Calculated properties

Measurements on GaNb4S8 (F-43m) find a = 10.02 Å (X-ray diffraction).
Task: estimate the r2SCAN meta-GGA result for lacunar spinel GaNb4S8.
Answer: cell parameter a 10.034 Å

Q: What does rev-vdW-DF2 give for the dissociation step *CH3C(CH2)(CH3)N → *CH3C(CH3)N + *CH2 on the (111) facet of Mo?
A: The C–C separation in the transition state of the bond undergoing scission is 1.99 Å, the rigid-slab imaginary frequency at the first-order saddle point, given as a positive number is 373 1/cm, the net Bader charge of the adsorbate at the transition state is -1.44 e and the change in forward activation energy on including zero-point energy is -0.05 eV.

Task: estimate the HSE06 on r2SCAN geometries result for an In atom (bonded to 4 O; to 5 O without the defect; 2.53 Å from the defect) at an O vacancy (charge +2; the missing O was bonded to 4 In; nearest metals In at 2.5 Å, In at 2.6 Å, In at 2.6 Å, In at 2.8 Å and In at 3.3 Å) in amorphous In2O3 (remark: such values missed their lab check, which had only other elements; a learned potential made the glass; the sign means little, as η is near 1).
Answer: QCC C_Q for In-115 253 MHz

Q: What does rev-vdW-DF2 give for a pseudomorphic Os film on Pd(100) (remark: the same calculation in r2SCAN+rVV10 missed its lab check on wetting)?
A: The energy change per atom on transferring metal from its unstrained bulk to monolayer 1 (negative when it wets) is 1.49 eV, the film growth energy per atom for monolayer 2, referenced to the relaxed bulk metal is -0.26 eV, the film growth energy per atom for monolayer 3, referenced to the relaxed bulk metal is 0.42 eV, the Δγ for the first monolayer, bulk-metal reference is 3.11 J m⁻², the E_b(1 ML) = (E_slab + N E_atom − E_ML/slab)/N is 7.22 eV and the E_buried − E_overlayer per film atom, for the first monolayer under the top substrate layer is -1.00 eV.